Simulation summary

## tungsten iridium carbide (W₁₅IrC₁₆) [No. 42], compare: mixture
RPBE results
volume calculated with the RPBE functional: 10.62 Å3/atom
ΔEf (RPBE): -0.035 eV atom⁻¹

## Ba-Cu-Bi compound BaCuBi [No. 194], compare: mixture
RPBE results
volume calculated with the RPBE functional: 32.88 Å3/atom
ΔEf (RPBE): -0.564 eV atom⁻¹
experiment: volume = 30.43 Å³/atom (diffraction)